First-principles data

[r2SCAN] NaSn intermetallic (space group R-3): energy of formation = -0.24 eV/atom; vs observed: NaSn (I41/acd): formation enthalpy = -12 kcal/mol (298 K)
[PBEsol] Mn5PtGa2O12 (manganese platinum gallium oxide) (space group C2/m): volume = 9.7 Å³/atom
[r2SCAN] HfH3 (hafnium hydride) (space group Fm-3m): energy of formation = -0.16 eV/atom
[r2SCAN+rVV10] TlTe (thallium telluride) (space group Fm-3m): calculated band gap = 0.00 eV
[r2SCAN+U+rVV10] CrVO4-type FeVO4: net moment = 0.00 μB/atom
[r2SCAN] high-pressure hexagonal Li2CO3: bulk modulus = 83 GPa; vs observed: Li2CO3 (C2/c): bulk modulus = 31.5 GPa (powder, high-pressure neutron diffraction)
[HSE06] La3SbO3F3 (space group R-3m): calculated least direct gap = 2.53 eV
[HSEsol] Tl2TeI2Br4 (space group I4/m): calculated least direct gap = 2.67 eV, calculated band gap with spin-orbit coupling = 2.17 eV, density = 5.93 g/cm³, energy above competing phases = 8 meV/atom
[PBE] CsV2F6 (cesium vanadium fluoride) (space group Fd-3m): largest atomic moment = 1.90 μB, magnetisation = 0.39 T, size of the spin polarisation at Fermi level = 100 %, lead of parallel spins over the best other order = 30 meV per magnetic atom
[r2SCAN] ScZrGe2 (scandium zirconium germanide) (space group Pmmn): density = 6.18 g/cm³, cohesive energy = 5.25 eV/atom, states at Fermi level = 0.359 per eV per atom
[r2SCAN+rVV10] NbO2Cl (space group P2_1/m): density = 3.65 g/cm³, energy above competing phases = 16 meV/atom, cohesive energy = 5.96 eV/atom
[PBE] RbLiO (rubidium lithium oxide) (space group Pnma): energy of formation = -1.37 eV/atom
[r2SCAN+U] Cs2NiAuO4 (cesium nickel gold oxide) (space group P-1): density = 5.19 g/cm³, energy above competing phases = 0 meV/atom
[r2SCAN+rVV10] K2LaBr5 (potassium lanthanum bromide) (space group Pnma): volume = 31.9 Å³/atom
[r2SCAN] NaTiCl5 (space group P1): energy of formation = -1.89 eV/atom
[PBE] TlCrCl3 (thallium chromium chloride) (space group C2/c): net moment = 0.00 μB/atom